{"formula": "ordered EuGa0.5Al1.5", "sg": "R-3m", "case": "-2.25% biaxial strain in the (0001) plane", "xc": "r2SCAN meta-GGA", "largest spin moment on one atom [μB]": 6.500}
{"formula": "gamma-gallium monoselenide", "sg": "R3m", "case": "+2.4% biaxial strain in the (0001) plane", "lab value": "unstrained GaSe (γ, R3m): highest zone-centre phonon 307.4 cm⁻¹ (single crystal, 298 K, A1 mode, Raman scattering)", "xc": "r2SCAN+D3(BJ)", "remark": "without LO-TO splitting", "highest zone-center phonon frequency [cm⁻¹]": 303}
{"formula": "Pd2Ti2GeSi", "sg": "Pmn21", "case": "on the lattice of Ti2Ni2GeSi", "xc": "revTPSS", "remark": "doubtful: the average over energy may be far from the value at the Fermi level itself, and can even change the other way", "density of states within about 0.4 eV of the Fermi level [states/eV per atom]": 0.370}
{"formula": "Ba4Zr3SnO12 (barium zirconium tin oxide)", "sg": "P4/mmm", "case": "+1% biaxial strain in the (001) plane", "xc": "r2SCAN meta-GGA", "remark": "without LO-TO splitting", "highest zone-center phonon frequency [cm⁻¹]": 736}
{"formula": "WC-type niobium(III) nitride", "case": "+1% uniaxial strain along [0001]", "lab value": "unstrained NbN (Fm-3m): band gap 0 eV (a metal, no gap)", "xc": "WC", "calculated band gap [eV]": 0.00}
{"formula": "disilver sulfide", "sg": "Cmcm", "case": "+2.4% biaxial strain in the (100) plane, other dimensions held", "lab value": "unstrained Ag2S (P21/c): band gap 1.0 eV (diffuse reflectance spectroscopy)", "xc": "PBE0", "calculated band gap [eV]": 2.53}
{"formula": "NbGaP2I2", "sg": "P2/m", "xc": "PBE+D3(BJ)", "density [g/cm³]": 5.522, "mean distance to the nearest neighbour [Å]": 2.563, "lattice constant a [Å]": 6.103, "lattice constant b [Å]": 3.663, "lattice constant c [Å]": 6.603, "β of the conventional cell [°]": 103.0}
{"formula": "Co2NCl", "sg": "P3m1", "xc": "DFT (PBE)", "remark": "doubtful", "lattice constant a [Å]": 3.176, "lattice constant c [Å]": 5.978, "density [g/cm³]": 5.319, "mean distance to the nearest neighbour [Å]": 1.948}
{"formula": "AlB4N5", "sg": "R3m", "case": "-1% biaxial strain in the (10-10) plane", "xc": "GFN1-xTB (tight binding)", "volume [Å³ per atom]": 6.8}
{"formula": "ordered Sn0.5Si0.5C", "sg": "P3m1", "xc": "PW91", "hole mass (harmonic mean over directions) [m_e]": 0.535}
{"formula": "ordered In0.75Ga0.25Te", "sg": "P3m1", "case": "-3% biaxial strain in the (0001) plane", "xc": "r2SCAN+D3(BJ)", "hole mass (harmonic mean over directions) [m_e]": 0.262, "energy relative to the unstrained cell [meV/atom]": 15.24, "mean in-plane stress, positive in tension [GPa]": -2.436}
{"formula": "Zn4S2SeTe", "sg": "Pmm2", "xc": "HSE06@PBE", "calculated band gap [eV]": 2.10}
{"formula": "HfW5CN5", "sg": "P3m1", "xc": "MACE-MPA-0 (machine-learned potential)", "bulk modulus [GPa]": 405}
{"formula": "ordered GaSe0.5S0.5", "sg": "P3m1", "case": "P3m1 order with 0% unlike pairs", "xc": "PBE+D3(BJ)", "volume [Å³ per atom]": 23.1}
{"formula": "MgBaPCl", "sg": "P4/nmm", "case": "on the lattice of BaMgAsCl", "xc": "DFT (PBE)", "density of states within about 0.2 eV of the Fermi level [states/eV per atom]": 0.086}
{"formula": "FeCoCuPb", "sg": "F-43m", "xc": "PET-OMat-S (machine-learned potential)", "formation energy [eV per atom]": 0.43}
{"formula": "HfTiO4", "sg": "P21/m", "case": "+2.4% biaxial strain in the (010) plane", "lab value": "HfTiO4 (orthorhombic, Pbcn): optical gap 3.42 eV (film, as deposited, indirect allowed transition, XPS Hf:Ti 0.48:0.52, optical absorption)", "xc": "HSE06 hybrid DFT", "calculated band gap [eV]": 4.87}
{"formula": "ScHfMo2Ga2 intermetallic", "sg": "Amm2", "case": "-3% uniaxial strain along [010]", "xc": "PET-OMAD-S (machine-learned potential)", "energy relative to the unstrained cell [meV/atom]": 8.821, "uniaxial stress, positive in tension [GPa]": -5.562}
{"formula": "Ba2PbHfO6", "sg": "Fm-3m", "xc": "MACE-MPA-0 (machine-learned potential)", "lowest optical phonon at the zone centre (negative if imaginary) [cm⁻¹]": -92.57}
{"formula": "ZrMoS4 (zirconium molybdenum sulfide)", "sg": "P-6m2", "case": "+0.75% uniaxial strain along [11-20]", "xc": "PBE+D3(BJ)", "remark": "doubtful", "density of states within about 0.2 eV of the Fermi level [states/eV per atom]": 0.170}
{"formula": "Fe3Co2Pd intermetallic", "sg": "P-3m1", "xc": "DFT (PBEsol)", "volume [Å³ per atom]": 11.9}
{"formula": "W2MoS6", "case": "sheet", "xc": "DFT (PBEsol)", "ionization potential [eV]": 5.81}
{"formula": "GeSi2O6", "sg": "C222", "xc": "DFT (PBEsol)", "mean electron effective mass [electron masses]": 0.54}
{"formula": "3C-barium ruthenium trioxide", "lab value": "BaRuO3 (R-3m): volume 13.78 Å³/atom (diffraction)", "xc": "CHGNet 0.3.0 (machine-learned potential)", "volume [Å³ per atom]": 13.4}
{"formula": "Sb3InSe2Te4", "case": "2D sheet, +0.75% uniaxial strain in its plane, at right angles to a shortest lattice vector", "xc": "DFT (PBE)", "transverse strain in the plane [%]": -0.153}
{"formula": "Sn2ZnS3", "sg": "P3m1", "xc": "DFT (PBE)", "mean electron effective mass [electron masses]": 0.77}
{"formula": "Sc2AlP3 (scandium aluminum phosphide)", "sg": "P-6m2", "xc": "PBE+rVV10L", "density of states within about 0.2 eV of the Fermi level [states/eV per atom]": 0.186}
{"formula": "cesium hexafluorotitanate(IV)", "sg": "P-3m1", "case": "+2.4% uniaxial strain along [1-100]", "lab value": "unstrained Cs2TiF6 (P-3m1): a = 6.213, c = 5.004 Å (295 K, X-ray diffraction), density 4.1 g/cm³", "xc": "r2SCAN meta-GGA", "lattice constant a [Å]": 6.305, "lattice constant c [Å]": 4.917, "density [g/cm³]": 4.265, "mean distance to the nearest neighbour [Å]": 2.159, "shortest distance from F to its first shell of neighbours [Å]": 1.884, "longest distance from F to its first shell of neighbours [Å]": 1.887}
{"formula": "Pb3SSe2", "sg": "Immm", "case": "+1.2% biaxial strain in the (001) plane", "xc": "DFT (PBE)", "longest distance from S to its first shell of neighbours [Å]": 3.115, "strain normal to the (001) plane [%]": -0.857}
{"formula": "Ti2N2O", "sg": "Cmc21", "xc": "DFT (PBE)", "volume [Å³ per atom]": 16.7}
{"formula": "Cr2WMoN4", "sg": "P3m1", "case": "-3.6% biaxial strain in the (0001) plane", "xc": "r2SCAN meta-GGA", "remark": "doubtful", "density of states within about 0.4 eV of the Fermi level [states/eV per atom]": 0.514}
{"formula": "Na2MnCl4", "sg": "Pbam", "case": "spins ferromagnetic", "xc": "DFT (PBE)", "formation energy [eV per atom]": -1.52}